r2SCAN run on Zr2VTe4 [P-1] finished: total magnetic moment per atom = 0.0 μ_B/atom
r2SCAN+D3(BJ) run on C44H34N2Se6 [P-1] (remark: doubtful: it includes the strain energy of another functional's geometry) finished: enthalpy of formation = 0.0 eV per atom
SevenNet-l3i5 (machine-learned potential) run on Mg2GaAl3O8 [R3m], (10-10) in-plane biaxial strain of +1.2% finished: volume per atom = 10 A^3/atom
vdW-DF-cx run on PdAg2Cu3Sn6 [P3m1] finished: mean density of states in a window of roughly ±0.4 eV centred on EF = 0.366 states/eV per atom
LDA run on Ga2Se2Te [I41md], (001) in-plane biaxial strain of +0.75% finished: average electron effective mass = 0.34 mₑ
PET-OMat-S (machine-learned potential) run on HgSnBi2 [P42/mmc] (remark: doubtful: it relaxed to a cell whose proportions differ from the given one's by over 8%) finished: enthalpy of formation = 0.1 eV per atom
MS-B86bl run on Hf3Co2Ag3 [P-62m] finished: enthalpy of formation = -0.2 eV per atom
SevenNet-l3i5 (machine-learned potential) run on BaTaO3 [Pm-3m] finished: Hill shear modulus = 77.75 GPa, E_Hill = 204.3 GPa, elastic tensor component C11 = 338.5 GPa, elastic tensor component C12 = 105.2 GPa, elastic tensor component C44 = 58.93 GPa, νH = 0.314
TASK run on CdZn3PbO6 [R3m] finished: calculated bandgap = 0.0 eV
PBEsol run on NbIrCo2 [Amm2] finished: enthalpy of formation = -0.3 eV per atom
HSE06 run on Y3FeGa5 [P-62m] finished: mean density of states in a window of roughly ±0.2 eV centred on EF = 0.324 states/eV per atom, spin polarisation in the vicinity of the Fermi level = 6.77 %, maximum site-projected spin moment = 3.197 Bohr magnetons
rev-vdW-DF2 run on copper cadmium tin selenide [C2] finished: volume per atom = 21 A^3/atom; vs observed: Cu2CdSnSe4 (I-42m): volume 24.26 Å³/atom (diffraction)
PBEsol run on GeSnSTe [R3m] (remark: doubtful: the gap is so narrow that the bands may be inverted) finished: average electron effective mass = 0.11 mₑ
LAK run on Ca2CdO2I2 [C2/m] finished: median optical transition energy = 6.929 eV
r2SCAN run on Pb3MgHg2Te6 [Cmmm] finished: mean density of states in a window of roughly ±0.4 eV centred on EF = 0.273 states/eV per atom
PET-OMat-S (machine-learned potential) run on HfFeNiSi2 [I-4m2] finished: elastic tensor component C44 = 100.5 GPa, νH = 0.283, polycrystalline longitudinal elastic wave velocity vl = 6.054 km s⁻¹, polycrystalline transverse sound velocity = 3.331 km s⁻¹, Debye temperature from elastic constants = 464.5 K
PBEsol run on Al2Ti2O7 [C2/c] finished: volume per atom = 12 A^3/atom
HSE06 run on Pb2FeH6 [Fm-3m] finished: volume per atom = 11 A^3/atom
PET-OMat-S (machine-learned potential) run on Sn2Cd4Se3Te3 [Cm] finished: enthalpy of formation = -0.4 eV per atom
PBEsol run on Mn3Co4Ga [P4/mmm] finished: enthalpy of formation = -0.1 eV per atom
LDA run on magnesium dodecaboride, 2D sheet (remark: doubtful: it includes the strain energy of another functional's geometry) finished: enthalpy of formation = 1.1 eV per atom
LDA run on WVSSe2Te [P3m1] finished: calculated bandgap = 0.0 eV
WC run on BaScAgSe3 [P21/m], (001) in-plane biaxial strain of +1.6% finished: harmonic average of the effective mass of holes over crystal directions = 0.476 mₑ
GW (G0W0 from r2SCAN) run on Al2Si2P3Br3, sheet finished: calculated smallest direct gap = 4.335 eV
vdW-DF-C09 run on Sn2Re2Se5Te3 [P3m1] (remark: doubtful: the average over energy may be far from the value at the Fermi level itself, and can even change the other way) finished: mean density of states in a window of roughly ±0.4 eV centred on EF = 0.568 states/eV per atom
PBEsol run on Cd4Te3Se [P-43m], (001) in-plane biaxial strain of +1.6% finished: average electron effective mass = 0.05 mₑ
PBEsol+DMFT run on Y3Fe2Au [P4/mmm], in the Y3Ru2Au lattice finished: calculated bandgap = 0.0 eV
PET-OMAD-S (machine-learned potential) run on ZnGa2SnN4 [Pm] (remark: without LO-TO splitting) finished: ω_max(Γ) = 677 cm⁻¹
r2SCAN run on Pb5ZnSe6 [C2/m], +3% uniaxial strain along [001] finished: harmonic average of the effective mass of holes over crystal directions = 0.340 mₑ, strain energy Es = 3.597 meV per atom, uniaxial normal stress (compression negative) = 1.328 GPa
HSE06 run on GdAgOTe [P4/nmm] finished: elastic tensor component C44 = 29.47 GPa, maximum site-projected spin moment = 6.945 Bohr magnetons, νH = 0.285, polycrystalline longitudinal elastic wave velocity vl = 3.865 km s⁻¹, polycrystalline transverse sound velocity = 2.118 km s⁻¹, Debye temperature from elastic constants = 255.5 K
EAM (force field) run on Co3Cu5 [P4/mmm] (remark: without LO-TO splitting) finished: ω_max(Γ) = 295 cm⁻¹
PET-MAD-S 1.6+D3(BJ) (machine-learned potential) run on Lu2O3 [Cmcm], -3% biaxial strain in the (010) plane finished: strain energy Es = 22.82 meV per atom, average of the two in-plane principal stresses (tension taken as positive) = -10.42 GPa